Simulation summary

| compound | space group | case | method | remark | result | expt. |
|---|---|---|---|---|---|---|
| rhombohedral SrPdCl6 | #166 | - | DFT (LDA) | doubtful: it includes the strain energy of another functional's geometry | E_form -1.4 eV/atom | - |
| Sr2Pd2Al | Fdd2 | - | DFT-r2SCAN | - | average volume per atom 25 Å3/atom | volume = 24.52 Å³/atom (293 K, diffraction) |
| hexagonal PtAl3 | #194 | - | DFT-r2SCAN | - | E_form -0.5 eV/atom | - |
| tetragonal Ti5Ir | #123 | - | HSEsol | - | near-Fermi-level density of states (DOS, window half-width ≈ 0.2 eV) 0.788 states/eV per atom | - |
| tetragonal ordered Ge0.5Sn0.5Ti2C2 | #82 | - | MGGAC | doubtful | orientationally averaged effective hole mass (harmonic average) 0.860 m0 | - |
| monoclinic ordered BiSbSe0.5Te2.5 | #8 | - | r2SCAN+D3(BJ) | - | average volume per atom 33 Å3/atom | - |
| rhombohedral TlGaF6 | #148 | ε_biax = +1.5% in the (0001) plane | DFT-PBEsol | doubtful | orientationally averaged effective hole mass (harmonic average) 2.864 m0 | - |
| tetragonal cadmium aluminum oxide | #111 | - | MACE-MPA-0 (machine-learned potential) | - | bulk elastic modulus 103 GPa | - |